Formula; Space group; Method; Remark; Result; measured
Ta2Nb5W5; C2/m; DFT-r2SCAN; -; "plasma frequency 6.26 eV; rms Fermi velocity 5.67 ×10⁵ m/s; resistivity times mean free path 7.80 ×10⁻¹⁶ Ω m²; lowest plasma frequency 5.62 eV; highest plasma frequency 7.31 eV; resistivity times mean free path along best axis 5.72 ×10⁻¹⁶ Ω m²"; -
NpNd2Tl3S6; C2/m, monoclinic; r2SCAN+rVV10; 4f levels left out; "energy above hull 0.0 meV/atom; density 6.71 g/cm³; net moment without 4f moments 0.00 μB per formula unit"; -
GaZnCo; Pmmm, orthorhombic; DFT-r2SCAN; -; "permittivity at 633 nm (ε1) -1.8; permittivity at 633 nm (ε2) 13"; -
Bi2Pt2TiMg; I-42d, tetragonal; DFT-r2SCAN; -; "quadrupole coupling size (Ti) 3.74 MHz; highest NQR line (Ti) 0.802 MHz; field gradient Vzz (Bi) -9.37 ×10²¹ V/m²; field gradient's asymmetry (Bi) 0.57; quadrupole coupling size (Bi) 95.6 MHz; highest NQR line (Bi) 15.5 MHz"; -
BaCu2Se2; P-3m1; DFT-r2SCAN; -; volume 23 Å³/atom; BaCu2Se2 (Pnma): volume = 21.78 Å³/atom (diffraction)
W2AgSrO8; P-1, triclinic; DFT-r2SCAN; -; "hole mass (at 8° from [1−10]) 0.33 m_e; hole mass (at 6° from [110]) 1.7 m_e; hole mass (normal to the ab plane) 38 m_e"; -
UPd3Cs2Se6; Fmmm, orthorhombic; r2SCAN+rVV10; -; "electron density of states mass 1.7 m_e; effective density of conduction states at 300 K 5.6e+19 per cm³; distance to the next conduction band of its spin 0.09 eV; distance to the conduction bottom of the other spin 0.39 eV; hole mass 2.6 m_e; hole density of states mass 1.4 m_e"; -
C9H14Cl4; P-1; r2SCAN+rVV10; -; electron effective mass 5.10 m_e; -